Computed values

Compound, Symmetry, experiment, Theory, Calculated band gap [eV]
trigonal MgSiN2, P3m1, "MgSiN2 (wurtzite-type superstructure, orthorhombic, Pna21): band gap = 5.6 eV (powder, X-ray absorption and emission spectroscopy)", HSEsol, 2.72